Simulation summary

Sr$_2$ZrO$_4$ (Pbam) by r2SCAN+rVV10 → volume 14.8 Å³ per atom
Na2AgAsS4 (I-4) by DFT (r2SCAN) (remark: without LO-TO splitting) → highest optical phonon frequency at Γ 399 cm-1
LuScB$_4$ (Pmmm) by DFT-PBEsol → volume 10.4 Å³ per atom
HgIn4Bi4Se (R3m) by DFT (r2SCAN) → ρ$_{calc}$ 7.082 g/cc, nearest-neighbor distance averaged over all atoms 2.839 angstrom, cell parameter a 4.734 angstrom, length of lattice vector c 57.08 angstrom, mean distance d$_{avg}$ of the 4 nearest atoms from the Bi site 2.906 angstrom
Zr$_2$Sn (P6$_3$/mmc) by DFT-PBEsol (remark: doubtful) → density of states N(E) averaged over approximately E$_F$ ± 0.2 eV 0.392 states/eV per atom, Drude ħω_p (ab-plane component) 1.539 eV, ab-plane ρ × λ 73.01 10⁻¹⁶ Ω m²
Cr$_6$PdPtN$_2$ (Fm$\bar{3}$m), +6.75% shear, axes [001] and [110] by r2SCAN+rVV10 (remark: doubtful) → ΔE vs. the undeformed cell -48.18 meV/atom, τ 5.692 GPa
Y2MgAl (P4/mmm), on the lattice of Y2ZnAl by DFT (LDA) → density of states N(E) averaged over approximately E$_F$ ± 0.2 eV 0.729 states/eV per atom, average Fermi velocity 2.732 10⁵ m/s
W$_2$Ru$_3$Ag$_3$ (Amm2) by DFT-PBEsol → density of states N(E) averaged over approximately E$_F$ ± 0.2 eV 0.612 states/eV per atom, polycrystalline shear modulus in the Voigt-Reuss-Hill approximation 93.11 GPa, polycrystalline Young's modulus (Hill) 243.0 GPa, Poisson's ratio (Hill) 0.305, v$_L$ (polycrystal) 4.911 km s⁻¹, polycrystalline transverse sound velocity 2.602 km s⁻¹
MnFe2Ge3 (Cmmm) by DFT-PBEsol → lowest zone-center optical phonon frequency (negative if imaginary) 135.5 cm-1
TaSiTe (P4/nmm) by r2SCAN+rVV10 → density of states N(E) averaged over approximately E$_F$ ± 0.4 eV 0.412 states/eV per atom
magnesite (MgCO$_3$), P = 5 GPa by DFT (r2SCAN) (remark: without LO-TO splitting) → highest optical phonon frequency at Γ 1483 cm-1 [measured: MgCO3 (R-3c) at ambient pressure: highest zone-centre phonon = 1446 cm⁻¹ (single crystal, Raman)]
wurtzite CdSe (P6$_3$mc), +3.38% shear, axes [1$\bar{1}$00] and [0001] by r2SCANh → computed energy band gap 1.59 eV [measured: unstrained CdSe (P63mc): band gap = 1.74 eV (300 K)]